DFT results

| Compound | Symmetry | System | Method | Volume [Å³ per atom] | experiment |
|---|---|---|---|---|---|
| HfSi4C4Sn | Cm | - | PBEsol | 14 | - |
| C18H8N4O2 | C2/m | at 2 GPa | rVV10 | 9 | C18H8N4O2 (C2/m) at ambient pressure: volume = 10.04 Å³/atom (296 K, diffraction) |
| CrB-type ScSi | Cmcm | +3% biaxial strain in the (100) plane | r2SCAN | 19 | - |
| TaTi7N4 | P3m1 | - | HSE12s | 12 | - |